Compound  Symmetry  Case  Method  Remark  ΔEf [eV atom⁻¹]  expt.
La2ScInO6  P21/c  -  r²SCAN  -  -3.32  -
SrMgPt6O8  Pm-3  -  MACE-MPA-0 (machine-learned potential)  -  -1.08  -
InGaSbAs  Cm  -  GGA-PBE  -  -0.18  -
ordered In0.5Ga0.5Se  R3m  -  LDA  -  -0.51  -
Pt3Ga2Sb2  C2/m  -  LDA  doubtful: it includes the strain energy of another functional's geometry  -0.47  -
CoNiSi4  Fd-3m  -  GGA-PBEsol  doubtful: it includes the strain energy of another functional's geometry  -0.55  -
rhombohedral LaFeO3  -  spins ferromagnetic  optB86b-vdW  -  -2.65  LaFeO3 (Pnma): formation enthalpy -1351 kJ/mol (compiled experimental thermochemistry)
Os4CdB4Pb  Cmmm  -  r²SCAN  doubtful: it includes the strain energy of another functional's geometry  0.29  -
TiSiO4  P-3m1  -  SevenNet-l3i5 (machine-learned potential)  -  -2.85  -
Ga2AlP2As  P3m1  -  optB88-vdW  -  -0.49  -
ordered Sc0.5Al0.5N  P-3m1  -  WC  doubtful: it includes the strain energy of another functional's geometry  -1.63  -
NbTi3Si2Ge2  Pm  -  r²SCAN+D3(BJ)  doubtful: it includes the strain energy of another functional's geometry  -0.49  -
AuIn  P4/mmm  -  rSCAN  doubtful: it includes the strain energy of another functional's geometry  -0.14  AuIn (phase not stated): formation enthalpy -10.8 kcal/mol (298.15 K)
SnMoTe4  P2/m  -  SevenNet-0 (machine-learned potential)  doubtful: it includes the strain energy of another functional's geometry  -0.18  -
InGaS2  P-6m2  -  PBE+D3(BJ)  -  -0.63  -
ordered Sb2Se1.5Te1.5  Pm  -  LDA  doubtful: it includes the strain energy of another functional's geometry  -0.13  -
2H-Si0.5Ge0.5  -  -  GGA-PBE  doubtful: it includes the strain energy of another functional's geometry  0.05  -
Ir2Ag3Cu11  P3m1  -  GGA-PBE  doubtful: it includes the strain energy of another functional's geometry  0.16  -
LaSbTi2O6  R3  -  GGA-PBEsol  doubtful  -2.79  -
Pd2Si  I4/mmm  -  r²SCAN  -  -0.63  Pd2Si (P-62m): formation enthalpy -240 kJ/mol (298 K)
Fe4B3  C2/c  -  GGA-PBE  doubtful: it includes the strain energy of another functional's geometry  -0.29  -
alpha-GeTe  R3m  -  LDA  doubtful: it includes the strain energy of another functional's geometry  -0.08  formation enthalpy -33.4 kJ/mol (298 K)
Zr3Si5C8  P-4  -  GGA-PBEsol  doubtful: it includes the strain energy of another functional's geometry  -0.01  -
Ga4TeSe2S  P3m1  -  PBE+D3(BJ)  -  -0.51  -